Calculated properties

HSE06 gives pyrochlore Y$_2$Ti$_2$O$_7$ (Fd$\bar{3}$m) an average volume per atom of 11.6 Å3/atom. In experiments on it, the volume is 11.70 Å³/atom (293 K, diffraction).
r2SCAN gives Hf$_2$N$_2$Se (P$\bar{3}$m1) an average volume per atom of 14.9 Å3/atom.
r2SCAN gives Ti2Ni-type Hf$_2$Co an average volume per atom of 17.8 Å3/atom.
r²SCAN+rVV10 gives intermetallic NiAuBi$_2$ (P$\bar{3}$m1) an average volume per atom of 22.1 Å3/atom.
r2SCAN predicts that La$_2$OSeF$_2$ (R$\bar{3}$m) has an average volume per atom of 18.5 Å3/atom.
r2SCAN gives LiIO3 (P63) an average volume per atom of 13.4 Å3/atom. When LiIO3 (P63) is measured, the volume is 13.44 Å³/atom (diffraction).
r2SCAN gives ordered Sr$_{0.5}$Ca$_{0.5}$Al$_2$ (F$\bar{4}$3m) an average volume per atom of 22.4 Å3/atom.
r²SCAN+rVV10 predicts that CaCd2Se2S (Cmc21) has an average volume per atom of 29.2 Å3/atom.
r2SCAN gives copper titanium telluride (Cu$_3$TiTe$_4$) (P$\bar{4}$3m) an average volume per atom of 26.0 Å3/atom.
r²SCAN+rVV10 gives CdCrO4 (Cmcm) an average volume per atom of 14.0 Å3/atom. When it is measured, the volume is 14.29 Å³/atom (diffraction).
HSE06 predicts that Li$_2$HgSiSe$_4$ (I$\bar{4}$2m) has an average volume per atom of 24.0 Å3/atom.
r2SCAN gives intermetallic MnRhAl$_2$ (I4/mmm) an average volume per atom of 13.7 Å3/atom.
r2SCAN gives Zr4InN2 (Cmcm) an average volume per atom of 16.6 Å3/atom.
r2SCAN gives intermetallic Tm$_6$Ni$_2$Pb (Immm) an average volume per atom of 24.3 Å3/atom.
r2SCAN predicts that intermetallic ZrRh (Pnma) has an average volume per atom of 18.1 Å3/atom. As measured, ZrRh (Pnma) has a volume of 19.66 Å³/atom (diffraction).
r²SCAN+U predicts that KMnPO4 (P-1) has an average volume per atom of 15.0 Å3/atom.